First-principles data

At the PBEsol level, Ga4P2AsSb [P3m1] (+1% uniaxial strain along [1-100]) shows an atomic volume of 23 Å3/atom.

According to PBEsol, Sn5Ge4Si [Imm2] (at 6 GPa) has an atomic volume of 26 Å3/atom.

At the r2SCAN level, La2AuSi [Amm2] shows an atomic volume of 27 Å3/atom.

At the r2SCAN level, Ga2AlN3 [Imm2] shows an atomic volume of 11 Å3/atom.

According to r2SCAN, GaAl2BN4 [P3m1] has an atomic volume of 10 Å3/atom.

According to LDA+U, Au2TiF6 [P-31m] has an atomic volume of 13 Å3/atom.

According to HISS, Y4Sc2WO12 [P1] has an atomic volume of 13 Å3/atom.

According to SG4, ordered In0.2Ga0.8P [R3m] (-2% uniaxial strain along [0001]) has an atomic volume of 21 Å3/atom.

According to PET-OMAD-S (machine-learned potential), WTaSi2 [P-6m2] has an atomic volume of 15 Å3/atom.

According to HSE06, normal spinel MgAl2O4 has an atomic volume of 9 Å3/atom. In experiments on MgAl2O4 (Fd-3m), the volume is 9.42 Å³/atom (diffraction).

At the TM level, cubic perovskite SrFeO3 (+1.5% uniaxial strain along [001]) shows an atomic volume of 11 Å3/atom.

At the PET-OMat-S (machine-learned potential) level, Na2CuAg3Cl6 [C2] shows an atomic volume of 27 Å3/atom.

At the BEEF-vdW level, ZrMo3S6Te2 [P3m1] shows an atomic volume of 22 Å3/atom.

According to PET-MAD-S 1.6 (machine-learned potential), Si3C2Ge [I-4m2] (+3% biaxial strain in the (100) plane) has an atomic volume of 14 Å3/atom.

According to MACE-MPA-0+D3(BJ) (machine-learned potential), NaPtPS4 [I4/mcm] has an atomic volume of 22 Å3/atom.

According to PET-OMat-S (machine-learned potential), ordered Zr0.5Ti1.5Pd [Amm2] has an atomic volume of 17 Å3/atom.

At the HSE06 level, CsRbH2Br4 [I422] shows an atomic volume of 34 Å3/atom.

According to CHGNet 0.3.0+D3(BJ) (machine-learned potential), N [P4_2/mnm] (at 3 GPa) has an atomic volume of 15 Å3/atom.

At the r2SCAN level, CsAuCdSe2 [Cmme] (-0.75% biaxial strain in the (001) plane) shows an atomic volume of 31 Å3/atom.

At the r2SCAN level, ordered Ga0.5Al0.5P [R3m] (at 6 GPa) shows an atomic volume of 19 Å3/atom.

According to TM, Pd2CuAl3 [P-3m1] has an atomic volume of 14 Å3/atom.

At the optPBE-vdW level, Zr4PdAu [Cmmm] shows an atomic volume of 21 Å3/atom.

At the PBEsol level, ScCoIr2B2 [Cccm] (-2% biaxial strain in the (010) plane) shows an atomic volume of 12 Å3/atom.

At the PBEsol level, zincblende MgSe (+1.2% biaxial strain in the (111) plane) shows an atomic volume of 27 Å3/atom.